Computed values

Within PW91, ScZnAlO<sub>4</sub> (R3m, rhombohedral) (-3% biaxial strain in the (0001) plane) is found to have an atomic volume of 10.7 Å³/atom.
BaTaO3 (Pm-3m) was studied in DFT-LDA, where its Poisson's ratio (Voigt–Reuss–Hill average) equals 0.285, its polycrystalline longitudinal elastic wave velocity v<sub>l</sub> equals 6.209 km s⁻¹, its polycrystalline transverse sound velocity equals 3.406 km s⁻¹ and its Debye temperature Θ<sub>D</sub> from the average sound velocity equals 476.6 K.
Within DFT-LDA, In2Al3As5 (R3m) (+2% biaxial strain in the (0001) plane) is found to have an average electron effective mass of 0.04 mₑ.
SrMg<sub>2</sub>Co<sub>9</sub> (P6<sub>3</sub>/mmc, hexagonal) was studied in DFT (PBE), where its formation enthalpy equals 0.10 eV atom⁻¹.
Within DFT (PBEsol), HfVSn<sub>2</sub>S<sub>8</sub> (C2/m, monoclinic) is found to have a D<sub>calc</sub> of 4.586 g/cm3, a mean nearest-neighbour distance of 2.449 Å, a lattice parameter a of 12.24 Å, a lattice parameter b of 7.341 Å, a unit-cell edge length c of 6.936 Å and a β (conventional cell) of 122.8 °.
Within DFT (PBE), IrLi<sub>3</sub>N (Pm-3m, cubic) is found to have a near-Fermi-level density of states (DOS, window half-width ≈ 0.2 eV) of 0.844 states/eV per atom, a spin polarization near E<sub>F</sub> of -56.88 % and a max. atomic spin moment m<sub>s</sub> of 0.942 Bohr magnetons.
A sheet of Mg2SnSe6S was studied in DFT (PBE), where its lattice parameter a equals 6.988 Å, its mean nearest-neighbour distance equals 2.525 Å and its thickness between the outermost atoms equals 3.791 Å.
Within DFT (PBEsol), Ag<sub>3</sub>In<sub>4</sub>Bi (Pm, monoclinic) is found to have a near-Fermi-level density of states (DOS, window half-width ≈ 0.2 eV) of 0.363 states/eV per atom.
Within DFT (PBEsol), rutile WO<sub>2</sub> (P4<sub>2</sub>/mnm, tetragonal) (remark: doubtful) is found to have a near-Fermi-level density of states (DOS, window half-width ≈ 0.4 eV) of 0.266 states/eV per atom.
HfZn<sub>2</sub>Al (P4/mmm, tetragonal) was studied in PET-OMat-S (machine-learned potential), where its Hill shear modulus equals 58.52 GPa, its aggregate Young's modulus Y (VRH) equals 147.4 GPa, its single-crystal elastic constant C11 equals 162.4 GPa, its single-crystal elastic constant C12 equals 80.21 GPa, its single-crystal elastic constant C13 equals 68.45 GPa and its single-crystal elastic constant C33 equals 160.6 GPa.
cubic VFeSb was studied in DFT (PBEsol), where its compression modulus equals 179 GPa.
Lu2GaAlO6 (R3) (on the lattice of In2GaAlO6) was studied in rSCAN, where its calculated band-gap energy equals 5.08 eV.
TiNbN<sub>2</sub> (P4/mmm, tetragonal) was studied in DFT (PBEsol) (remark: doubtful: the k-mesh, or the interpolation on it, may be too coarse), where its near-Fermi-level density of states (DOS, window half-width ≈ 0.2 eV) equals 0.461 states/eV per atom and its average band velocity magnitude at E<sub>F</sub> equals 7.707 10⁵ m/s.
Within SevenNet-0 (machine-learned potential), Fe<sub>6</sub>GaBi (P-6m2, hexagonal) is found to have a single-crystal elastic constant C44 of 21.62 GPa.
In2AlSbAs2 (Imm2) was studied in DFT (PBEsol), where its softest optical mode frequency at q = 0 (negative if unstable) equals 50.37 1/cm.
Within MACE-MPA-0 (machine-learned potential), SnSi<sub>3</sub>C<sub>4</sub> (P-43m, cubic) (+1% biaxial strain in the (111) plane) is found to have an atomic volume of 12.0 Å³/atom.
Within PBE+D3(BJ), LiInF<sub>4</sub> (R-3m, rhombohedral) is found to have a formation enthalpy of -2.82 eV atom⁻¹.
Within DFT (PBE), Al<sub>2</sub>AsSb (C222, orthorhombic) (-3% uniaxial strain along [100]) is found to have an atomic volume of 26.5 Å³/atom.
MgZn3S2Se2 (P3m1) (-2.25% uniaxial strain along [0001]) was studied in r2SCAN meta-GGA (remark: without LO-TO splitting), where its highest Γ-point phonon frequency equals 391 1/cm.
Within DFT (PBEsol), a two-dimensional crystal of SbInSe<sub>2</sub>Te (+0.5% biaxial strain in its plane) is found to have a strain-induced change in total energy of 0.365 meV atom⁻¹ and a mean in-plane 2D stress (positive = tensile) of 0.428 N/m.
Within SevenNet-0 (machine-learned potential), In<sub>2</sub>Al<sub>2</sub>P<sub>3</sub>As (R3m, rhombohedral) (-2.4% biaxial strain in the (0001) plane) is found to have an atomic volume of 23.5 Å³/atom.
LaRhAs (I4<sub>1</sub>md, tetragonal) (+1.5% uniaxial strain along [110]) was studied in DFT (PBEsol), where its atomic volume equals 21.5 Å³/atom. Experiment gives unstrained LaRhAs (I41md) a volume of 21.84 Å³/atom (diffraction).
Within DFT (PBE), Ir<sub>2</sub>GeSi (P2<sub>1</sub>, monoclinic) (-1.5% biaxial strain in the (001) plane) is found to have a largest Ge–ligand distance in the first coordination shell of 3.063 Å and a strain perpendicular to the (001) plane of 1.924 %.
Y<sub>2</sub>AlBN<sub>4</sub> (Cm, monoclinic) was studied in DFT (PBE), where its hole effective mass m<sub>h</sub>* harmonically averaged over directions equals 1.887 mₑ.